HSE06+D3(BJ) run on C2H2N6O4 (space group P21/c), at 4 GPa finished: atomic volume = 9 A^3/atom; vs measured: C2H2N6O4 (P21/c) at ambient pressure: volume = 11.47 Å³/atom (293 K, diffraction)
mBEEF run on Al4Co4NbTaTi2 (space group Cm), biaxial ε∥ = -3%, (001) plane finished: electronic DOS in a window of about ±0.4 eV centered on the Fermi energy = 0.552 states/eV per atom
DFT (PBEsol) run on Pd5SnPb (space group P4/mmm), -0.5% uniaxial strain along [001] finished: electronic DOS in a window of about ±0.2 eV centered on the Fermi energy = 0.238 states/eV per atom, strain energy Es = 0.142 meV per atom, uniaxial stress (+ tensile, − compressive) = -0.453 GPa
MACE-MPA-0 (machine-learned potential) run on GeNb6Ti (space group Amm2) finished: atomic volume = 18 A^3/atom